Within DFT-PBEsol, AlB2-type magnesium diboride is found to have a phonon-limited in-plane resistivity ρab at 300 K of 5.881 micro-ohm cm, a c-axis resistivity due to electron-phonon scattering at 300 K of 5.605 micro-ohm cm, an electron-phonon mass enhancement parameter λ of 0.593 and a mean free path of electrons at 300 K of 19.41 nm. In the lab, it shows a resistivity of 9.6 μΩ cm (polycrystal, 300 K), a resistivity of 8 μΩ cm (AlB2 type, 273 K) and an electron–phonon coupling constant of 0.89 (polycrystal, 87.7% dense, by McMillan's formula, McMillan formula with Tc = 39 K).
ZrS2 (space group R-3m) was studied in r2SCAN+rVV10, where its minimum optical phonon frequency ω_min at the Γ point (imaginary modes negative) equals 159.9 cm⁻¹.
Within r2SCAN+rVV10, germanium(IV) selenide (space group R-3m, no. 166) (remark: doubtful: it relaxed to a cell whose proportions differ from the given one's by over 8%) is found to have an electronic density of states near the Fermi level (within about 0.2 eV) of 0.291 states/eV per atom and an average Fermi velocity of 3.102 10⁵ m/s.
BaCaO4Sr2 (space group P4/mmm, no. 123) was studied in DFT-PBEsol, where its mh* (harmonic average over directions) equals 0.810 m₀, its polycrystalline shear modulus in the Voigt-Reuss-Hill approximation equals 53.72 GPa, its polycrystalline Young's modulus (Hill) equals 134.8 GPa, its highest Γ-point phonon frequency of the simulation cell equals 331.9 cm⁻¹, its VRH Poisson's ratio equals 0.255 and its longitudinal wave velocity of the polycrystalline aggregate equals 5.699 km/s.
ScAu2Si2 (space group I4/mmm) was studied in hybrid DFT (HSE06), where its calculated band gap Eg equals 0.00 eV.
Within hybrid DFT (HSE06), GaN2Sc (space group Amm2, no. 38) is found to have a formation enthalpy of -1.03 eV atom⁻¹.
Ca2FeCo3Si2P2 (space group C2) (-1.2% biaxial strain in the (001) plane) was studied in PET-MAD-S 1.6 (machine-learned potential), where its V/N equals 13.9 Å³ per atom.
BSi2As (space group I-42d) (+1% biaxial strain in the (100) plane, other dimensions held) was studied in DFT-PBEsol, where its minimum optical phonon frequency ω_min at the Γ point (imaginary modes negative) equals 144.9 cm⁻¹.
Within PET-OMat-S (machine-learned potential), AsB2N (space group R3m, no. 160) (remark: without LO-TO splitting) is found to have a highest Γ-point phonon frequency of 1065 cm⁻¹.
Ge2HfNi2Pd (space group P4mm, no. 99) (+2% biaxial strain parallel to (001)) was studied in DFT (r2SCAN), where its ρ(300 K) equals 66.6 micro-ohm cm.
Within PET-OMat-S (machine-learned potential), AlGaN2 (space group R-3m) is found to have a minimum optical phonon frequency ω_min at the Γ point (imaginary modes negative) of 182.4 cm⁻¹, a mean phonon thermal conductivity κph at a temperature of 300 K of 13.39 W/(m K), a phonon thermal conductivity perpendicular to the c-axis at 300 K of 13.69 W/(m K), a κph ∥ c at 300 K of 12.80 W/(m K) and an average lattice thermal conductivity of the isotopically pure crystal at 300 K of 13.46 W/(m K).
NiOZr3 (space group Cmcm, no. 63) was studied in MS-B86bl, where its electronic density of states near the Fermi level (within about 0.4 eV) equals 0.692 states/eV per atom.